Ti3Sn in Pm-3m (-1.6% biaxial strain in the (001) plane) was studied in DFT (r2SCAN), where its density equals 6.121 g/cm³, its mean distance to the nearest neighbour equals 2.891 Å, its shortest distance from Sn to its first shell of neighbours equals 2.891 Å, its longest distance from Sn to its first shell of neighbours equals 2.951 Å and its strain normal to the (001) plane equals 2.479 %. Experiment gives unstrained Ti3Sn (P63/mmc) a density of 6 g/cm³.
Within r²SCAN+D3(BJ), ordered BeSe<sub>0.5</sub>Te<sub>0.5</sub> in I-42d is found to have a formation energy of -0.66 eV/atom.
yttrium orthoaluminate (YAlO<sub>3</sub>) in R32 was studied in DFT (r2SCAN), where its mean electron effective mass equals 0.55 m_e.
Within TPSS, Cs<sub>2</sub>ZnH<sub>4</sub> in I4/mmm is found to have a formation energy of -0.10 eV/atom.
Within PET-OMAD-S (machine-learned potential), HfPdAgIn in F-43m is found to have a shear modulus (Hill average) of 33.56 GPa, a Young's modulus (Hill average) of 92.84 GPa, an elastic constant C11 of 147.4 GPa, an elastic constant C12 of 125.3 GPa, an elastic constant C44 of 67.57 GPa and a Poisson's ratio (Hill average) of 0.383.
delafossite copper aluminum oxide in R-3m (-1% biaxial strain parallel to (11-20)) was studied in DFT (r2SCAN) (remark: without LO-TO splitting), where its highest zone-center phonon frequency equals 799 cm-1. In the lab, unstrained CuAlO2 (delafossite, R-3m) shows a highest zone-centre phonon of 767 cm⁻¹ (powder, Raman spectroscopy).
Within hybrid DFT (HSE06), silver thiophosphate (Ag<sub>3</sub>PS<sub>4</sub>) in P-43m is found to have a lowest optical phonon at the zone centre (negative if imaginary) of 18.78 cm⁻¹.
In3AlP2As2 in Amm2 (+1.5% uniaxial strain along [001]) was studied in DFT (r2SCAN), where its lowest optical phonon at the zone centre (negative if imaginary) equals 47.22 cm⁻¹.
PtAg<sub>3</sub> in Pm-3m was studied in r²SCAN+SOC, where its volume equals 16.6 Å³/atom.
Within DFT (PBEsol), TiHf<sub>2</sub>CN<sub>2</sub> in I4mm is found to have a resistivity times mean free path, ρλ (in the basal plane) of 8.630 10⁻¹⁶ Ω m², a resistivity times mean free path, ρλ (along c) of 12.77 10⁻¹⁶ Ω m², a Poisson's ratio (Hill average) of 0.213, a longitudinal speed of sound in a polycrystal of 6.859 km/s, a transverse speed of sound in a polycrystal of 4.141 km/s and an elastic Debye temperature of 611.5 K.
SnSi<sub>5</sub> in Imm2 (-3% strain applied along the [001] axis) was studied in PET-OMAD-S (machine-learned potential), where its volume equals 21.8 Å³/atom.
Within DFT (PBEsol), Ru<sub>3</sub>Zn in P-6m2 is found to have a density of states within about 0.2 eV of the Fermi level of 0.578 states/eV per atom and a mean Fermi velocity of 5.016 10⁵ m/s.
Cu<sub>2</sub>CdSiSTe<sub>3</sub> in Cm was studied in hybrid DFT (HSE06), where its formation energy equals -0.37 eV/atom.
Within DFT (r2SCAN), mercury titanate (HgTiO<sub>3</sub>) in R-3 is found to have a volume of 12.4 Å³/atom.
Within DFT (r2SCAN), zinc-blende AlAs in F-43m (-1% biaxial strain in the (111) plane) is found to have a calculated band gap of 1.73 eV. When unstrained AlAs (F-43m) is measured, the band gap is 2.16 eV (approximate).
HfNb<sub>3</sub>Ru<sub>2</sub>Zn<sub>2</sub> in I4mm was studied in hybrid DFT (HSE06) (remark: doubtful: the cell and its end members may not have kept one structure), where its energy of mixing from Hf2RuZn and Nb2RuZn in the P4/mmm structure equals 43.83 meV/atom.